When KBiHf₂O₆ (potassium bismuth hafnium oxide) (R3) is calculated with LDA+U, the calculated energy gap is 3.20 eV. We ran HSEsol on Si2CN4 (Aea2) and found that its calculated energy gap is 5.69 eV. We ran PBEsol on Rb2KCu3Sb2 (R-3m) and found that its calculated energy gap is 1.21 eV. When Pb₃RuFe₂O₉ (lead ruthenium iron oxide) (P4/mmm) is calculated with rMS-RPBEl, the calculated energy gap is 0.00 eV. When rock-salt CoO (Fm-3m) (-1.6% biaxial strain in the (110) plane) is calculated with LDA (remark: not the ground state), the calculated energy gap is 0.00 eV. We ran GAM on Zr₃TaNb₈ intermetallic (R3m) and found that its calculated energy gap is 0.00 eV. We ran HISS on Pd₅Ag intermetallic (C2/m) (+1% biaxial strain in the (001) plane) and found that its calculated energy gap is 0.00 eV. When Si₄AsN₃O₂ (P1) (P1 order with 46% unlike pairs) is calculated with HSE06, the calculated energy gap is 4.38 eV. We ran HSEsol on Pb5Sn2S7 (C2/m) (at 2 GPa) and found that its calculated energy gap is 0.20 eV. We ran r²SCAN on TiNi2Si6 (P-3m1) and found that its calculated energy gap is 0.00 eV. When IrMn intermetallic (P4/mmm) is calculated with WC, the calculated energy gap is 0.00 eV. We ran PBEsol on PbAl₂SnO₆ (lead aluminum tin oxide) (Amm2) and found that its calculated energy gap is 1.25 eV. When TiCo₆Ge₆ (titanium cobalt germanide) (P6/mmm) (-2.25% uniaxial strain along [0001], other dimensions held) is calculated with HSE06, the calculated energy gap is 0.00 eV. We ran LC-ωPBE on SiSSe (P2₁/c) (+2% uniaxial strain along [001]) and found that its calculated energy gap is 8.88 eV. When C₂H₆Cd (P2₁/c) is calculated with HSE06+D3(BJ), the calculated energy gap is 4.86 eV. We ran HSE06+D3 on C₃H₉ClSi (P2₁/m) and found that its calculated energy gap is 7.24 eV. When ordered Ba₀.₅Ca₀.₅ZrO₃ (P4/mmm) is calculated with r²SCAN, the calculated energy gap is 3.79 eV. We ran HSE06 on RbLaS2 (R-3m) and found that its calculated energy gap is 3.53 eV. Measurements on RbLaS2 (R-3m) find a band gap of 3.84 eV (doped, band edge in photoluminescence excitation). We ran HSE06 on AgCuGeS₃ (Cm) and found that its calculated energy gap is 0.66 eV. When Sb2S2Se (Immm) is calculated with HSE06, the calculated energy gap is 0.26 eV. As measured, Sb2S2Se (alloy, Pnma) has a band gap of 1.42 eV (film, optical transmission). When YTaO₄ (yttrium tantalum oxide) (P4̄m2) (at 5 GPa) is calculated with PBEsol, the calculated energy gap is 2.28 eV. As measured, YTaO4 (phase not stated) has an optical gap of 5.1 eV (undoped, absorption and luminescence spectra). When HfPd2Se6 (C2/m) (+2% biaxial strain in the (010) plane) is calculated with r2SCAN-L, the calculated energy gap is 0.21 eV. We ran PBEsol+SOC on MoFeIr₂ intermetallic (Pmmm) (remark: not the ground state) and found that its calculated energy gap is 0.00 eV. When Mg₄NiPtS₈ (magnesium nickel platinum sulfide) (C2/m) (+1.6% uniaxial strain along [100], other dimensions held) is calculated with PBEsol+DMFT, the calculated energy gap is 0.00 eV. When SiIBr₂ (C2/m) (on the lattice of GeIBr2) is calculated with CAM-B3LYP, the calculated energy gap is 7.28 eV. When MnRaSeO₆ (P312) (at 6 GPa) is calculated with HSE06, the calculated energy gap is 3.47 eV. When WP (tungsten phosphide) (P6₃/mmc) is calculated with HSEsol, the calculated energy gap is 0.00 eV. In experiments on WP (B31, Pnma), the band gap is 0 eV (a metal, no gap). When kyanite (Al₂SiO₅) is calculated with HSE06, the calculated energy gap is 7.72 eV. As measured, it has a band gap of 9.4 eV (kyanite, 300 K, normal-incidence specular reflectance). When Sr₂CuPd₃P₄ (strontium copper palladium phosphide) (P4̄m2) (+1.5% biaxial strain in the (001) plane) is calculated with LDA, the calculated energy gap is 0.00 eV. We ran PBEsol on CoTi₂S₄ (cobalt titanium sulfide) (C2/m) and found that its calculated energy gap is 0.00 eV. When NaHSe (P2₁/m) (+1.5% shear strain between [001] and [010]) is calculated with TASK, the calculated energy gap is 4.57 eV. When C16H10ZnN4O2 (P-1) (at 4 GPa) is calculated with PBE0, the calculated energy gap is 3.89 eV.